HP2-silicon disulfide [P21/c, monoclinic] was studied in GW (G0W0@r2SCAN), where its calculated E_g^dir equals 4.325 eV.

Within PBEsol, MoMnAs2 [Pmn21, orthorhombic] (spins up-down-up-down) is found to have a ⟨d_NN⟩ of 2.452 Å.

TiCaSeO6 [P312, trigonal] (on the lattice of CaGeSeO6) was studied in DD-PBE0, where its calculated E_g^dir equals 4.681 eV.

VSi [Fm-3m, cubic] was studied in PBEsol, where its cell volume per atom equals 14.3 Å³/atom.

Within rev-vdW-DF2, As2STe2 [R-3m, rhombohedral] is found to have a Hill-averaged shear modulus G_H of 24.05 GPa, a modulus of elasticity (Hill average) of 59.27 GPa, an elastic constant C11 of 104.4 GPa, an elastic constant C12 of 22.02 GPa and an elastic constant C13 of 19.78 GPa.

Pt3SSe2Te3 [P3m1, trigonal] was studied in r2SCAN+rVV10, where its enthalpy of formation equals -0.40 eV atom⁻¹.

Sn3P2Se6 [P-3] was studied in HSE06, where its calculated E_gap equals 0.37 eV.

trirutile V2WO6 (+1.5% uniaxial strain along [100]) was studied in HSE06, where its maximum site-projected spin moment equals 1.630 μ_B. Experiment gives unstrained V2WO6 (P42/mnm) an ordered moment of 0.9 μB (for V, neutron powder diffraction).

AgNaSe [Cmme, orthorhombic] (on the lattice of NaAgS) was studied in PBEsol, where its calculated E_g^dir equals 2.127 eV.

Within PBEsol+SOC, Zn4FeSc2Ge2 [I4/mmm, tetragonal] (on the lattice of Sc2FeAl4Ge2) is found to have a total magnetic moment per atom of 0.23 Bohr magnetons per atom.

Within LDA, Cd4HgS5 [I-4, tetragonal] (remark: doubtful: it includes the strain energy of another functional's geometry) is found to have an enthalpy of formation of -0.59 eV atom⁻¹.

TaRb3Se4 [I-43m, cubic] was studied in PBEsol (remark: without LO-TO splitting), where its maximum zone-center phonon frequency (no LO-TO splitting) equals 267 cm^-1.